DFT results

r²SCAN+SOC gives zinc-blende SnC (space group F-43m) a volume of 16.2 Å³/atom.
EAM (force field) gives NiCuAl2 (space group P3m1) (remark: doubtful: it relaxed to a cell whose proportions differ from the given one's by over 8%; without LO-TO splitting) a highest-frequency Γ mode without LO–TO splitting of 298 1/cm.
WC predicts that lithium indium ditelluride (space group P-4m2, no. 115) has a theoretical direct band gap of 0.720 eV. Experimentally, LiInTe2 (chalcopyrite, I-42d) has a band gap of 1.46 eV.
PBE+D4 gives InGa₄Al₃Sb₈ (space group R3m, no. 160) (at 4 gigapascals) a volume of 27.8 Å³/atom.
HSE06@PBE gives a 2D slab of gallium monosulfide (uniaxial strain of -0.5% in the sheet plane, transverse to the shortest primitive vector) a theoretical energy band gap of 3.25 eV.
PET-OMAD-S (machine-learned potential) predicts that Sn₂ZnSeTe₂ (space group P-3m1, no. 164) has a Voigt–Reuss–Hill shear modulus of 16.44 GPa, a Young's modulus E in the Hill approximation of 44.59 GPa, an elastic modulus C11 of 70.28 GPa, an elastic modulus C12 of 41.67 GPa, an elastic modulus C13 of 42.85 GPa and an elastic modulus C33 of 70.75 GPa.
MACE-MPA-0 (machine-learned potential) predicts that Ru₃IrO₈ (space group C2/m, no. 12) (biaxially strained by +0.75% in the (001) plane) has a volume of 11.0 Å³/atom.
r²SCAN+rVV10 gives Sn₂GeSi₂ (space group Imm2, no. 44) a volume of 26.0 Å³/atom.
PBEsol predicts that wurtzite BeSe (space group P63mc) has a ΔEf of -0.80 eV/atom.
PBE gives LaAgV₂O₆ (space group P4/mmm, no. 123) (remark: doubtful) a spin polarization ratio near the Fermi energy of 59.35 %.
GFN1-xTB (tight binding) gives In5GaP6 (space group P3m1) (-1.5% uniaxial strain along [0001]) a volume of 25.6 Å³/atom.
r2SCAN predicts that a 2D slab of copper dichloride (uniaxial strain of -1.5% in the sheet plane, transverse to the shortest primitive vector) (remark: doubtful) has an ionization potential (IP) of 7.09 eV.
rev-vdW-DF2 predicts that WMoSeTe₃ (space group P3m1, no. 156) (biaxially strained by +0.5% in the (0001) plane) has an out-of-plane strain normal to (0001) of -0.248 %.
SevenNet-0+D3(BJ) (machine-learned potential) predicts that BiSbSe3 (space group R3m) (R3m order with 33% unlike pairs) has a volume of 27.4 Å³/atom.
PBEsol gives Mg₂SnTiO₆ (space group P4/mmm, no. 123) an electron effective mass m* of 0.29 m_0.
GFN1-xTB (tight binding) gives GeSi₉ (space group I-4, no. 82) a volume of 22.2 Å³/atom.
MACE-MPA-0 (machine-learned potential) predicts that WCr3O8 (space group Pm) has a lowest zone-center optical phonon frequency (negative if imaginary) of 54.56 1/cm.
LDA gives CdGe₂SiTe₅ (space group P3m1, no. 156) (biaxially strained by -1.6% in the (0001) plane) an electronic DOS in a window of about ±0.2 eV centered on the Fermi energy of 0.561 states/eV per atom and a mean biaxial stress (tension positive) of -0.488 GPa.
r2SCAN predicts that beta-cobalt metal has an electronic DOS in a window of about ±0.2 eV centered on the Fermi energy of 0.701 states/eV per atom, a mean Fermi speed of 5.219 10⁵ m/s, a spin polarization ratio near the Fermi energy of -64.98 % and a highest spin magnetic moment among all atomic sites of 1.917 μ_B. Experiment gives Co (cubic close-packed (fcc), nanocrystalline, Fm-3m) an ordered moment of 1.8 μB (film, 21.6 nm, for Co, 300 K, SQUID magnetometry).
r2SCAN gives Pb₂HfNbO₆ (space group P4/mmm, no. 123) (P4/mmm-type order, 33% pairs of dissimilar atoms) a volumetric mass density of 9.484 g/cc and a mean distance to the closest neighbouring atom of 2.205 Å.
PBEsol predicts that Al₃PAs₂ (space group P3m1, no. 156) (biaxially strained by -2.4% in the (0001) plane) has a volume of 21.3 Å³/atom.
PBEsol predicts that a 2D slab of ScInSe₂Te has a lowest zone-center optical phonon frequency (negative if imaginary) of 15.48 1/cm.
PET-OMat-S (machine-learned potential) gives B2 AuMg a Voigt–Reuss–Hill shear modulus of 32.49 GPa, a Young's modulus E in the Hill approximation of 85.94 GPa, an elastic modulus C11 of 104.8 GPa, an elastic modulus C12 of 68.62 GPa, an elastic modulus C44 of 48.05 GPa and a VRH Poisson's ratio of 0.323.
PBE+SOC gives a 2D slab of Hf₂Sn₂SSe₇ a theoretical energy band gap of 0.00 eV.
optB86b-vdW gives BaAgBi (space group P6₃/mmc, no. 194) (at 0.5 gigapascals) a volume of 32.1 Å³/atom. Experimentally, BaAgBi (P63/mmc) at ambient pressure has a volume of 32.39 Å³/atom (diffraction).
PBE+D3(BJ) gives MoReS₃Se (space group P3m1, no. 156) (biaxially strained by +3% in the (0001) plane) a volume of 18.1 Å³/atom.
r2SCAN predicts that a 2D slab of hafnium(IV) sulfide (remark: without LO-TO splitting) has a highest-frequency Γ mode without LO–TO splitting of 326 1/cm.
PBEsol gives CsCl-type YAu a volume of 22.0 Å³/atom. When it is measured, the volume is 22.54 Å³/atom (diffraction).
HSE06 predicts that a sheet of AlBAs2 has an EA of 3.28 eV.
r²SCAN+rVV10 predicts that zinc blende titanium(III) nitride has an electronic DOS in a window of about ±0.2 eV centered on the Fermi energy of 0.380 states/eV per atom and a mean Fermi speed of 5.621 10⁵ m/s.
PBE+D3(BJ) predicts that NbW3S8 (space group Pmm2) has a maximum distance from S to its first-shell neighbors of 2.450 Å.
PET-OMat-S (machine-learned potential) gives MnFe₂Ni₉ (space group Cmmm, no. 65) (biaxially strained by -0.5% in the (001) plane) a volume of 11.1 Å³/atom.